Computed values

- beta-RbSiH3, neutral Rb_i center, periodic cell with 30 atoms: DFT-LDA theoretical widest gap near the Fermi level 1.872 eV, theoretical gap between filled and empty levels 0.000 eV
- chalcopyrite CuGaS2 (I-42d), Te substituting for Cu, 1 in 8: HSE06 hybrid DFT (remark: doubtful) theoretical widest gap near the Fermi level 0.978 eV [experimental value: undoped CuGaS2 (I-42d): band gap 2.43 eV]
- Föppl-structure LiO: DD-PBE0 theoretical widest gap near the Fermi level 5.955 eV, theoretical gap between filled and empty levels 5.955 eV [experimental value: optical gap 3.0 eV (powder, 295 K, UV/Vis diffuse reflectance)]
- wolframite-type ZnMoO4: rMS-RPBEl theoretical widest gap near the Fermi level 2.330 eV, theoretical gap between filled and empty levels 2.330 eV [experimental value: band gap 3.22 eV (wolframite)]
- chalcopyrite CuBS2, Fe_Cu center, 1 of 8 replaced: HSE06 hybrid DFT theoretical widest gap near the Fermi level 2.081 eV, theoretical gap between filled and empty levels 2.081 eV, net spin moment of the cell 3 μB, largest spin moment on one atom 2.712 μB [experimental value: undoped CuBS2 (I-42d): band gap 3.61 eV (powder, UV-Vis diffuse reflectance)]
- Gd5V2O12 (No. 5), neutral Vac_O center (site 6 of 6), periodic cell with 38 atoms: r2SCAN meta-GGA theoretical widest gap near the Fermi level 0.844 eV, theoretical gap between filled and empty levels 0.271 eV
- Pb8S5Se3 (No. 10), neutral V_Pb center (site 3 of 3), periodic cell with 32 atoms: r2SCAN meta-GGA theoretical widest gap near the Fermi level 0.727 eV, theoretical gap between filled and empty levels 0.000 eV
- CuSiF6 (No. 2), neutral F_i center, periodic cell with 32 atoms: GGA-PBEsol theoretical widest gap near the Fermi level 4.419 eV, theoretical gap between filled and empty levels 0.000 eV
- Cd2Zn2Se3Te (No. 5), I_Te center, 1 of 4 replaced: GGA-PBEsol theoretical widest gap near the Fermi level 0.678 eV, theoretical gap between filled and empty levels 0.000 eV
- Cd5Zn3Se8 (No. 156), neutral V_Se center (site 4 of 8), periodic cell with 48 atoms: HSE06 hybrid DFT theoretical widest gap near the Fermi level 1.721 eV, theoretical gap between filled and empty levels 1.721 eV
- Ac2PH2Br (No. 164), neutral O_i center, periodic cell with 24 atoms: HSE06 hybrid DFT theoretical widest gap near the Fermi level 2.232 eV, theoretical gap between filled and empty levels 2.232 eV
- BaSrS2O8 (No. 164), N_O center (1-fold site), 1 of 24 replaced: GGA-PBEsol (remark: doubtful: the run may have ended in a false, metastable or unconverged electronic or spin state) theoretical widest gap near the Fermi level 4.073 eV, theoretical gap between filled and empty levels 0.000 eV
- Cd5SSeTe3 (No. 8), neutral Se_i center, periodic cell with 30 atoms: optB88-vdW theoretical widest gap near the Fermi level 0.377 eV, theoretical gap between filled and empty levels 0.377 eV
- YAuOSe (No. 67): HSE06 hybrid DFT theoretical widest gap near the Fermi level 1.303 eV, theoretical gap between filled and empty levels 1.303 eV
- GdSF (No. 129), neutral Li_i center, periodic cell with 24 atoms: DD-r2SCANH (remark: doubtful: the run may have ended in a false, metastable or unconverged electronic or spin state) theoretical widest gap near the Fermi level 1.971 eV, theoretical gap between filled and empty levels 0.000 eV, net spin moment of the cell 56 μB [experimental value: undoped GdSF (P4/nmm): band gap 2.53 eV (optical absorption edge)]
- CrFCl2 (No. 71), S_Cl center, 1 of 16 replaced: DD-RSH-CAM theoretical widest gap near the Fermi level 3.713 eV, theoretical gap between filled and empty levels 3.713 eV, net spin moment of the cell 1 μB, largest spin moment on one atom 2.652 μB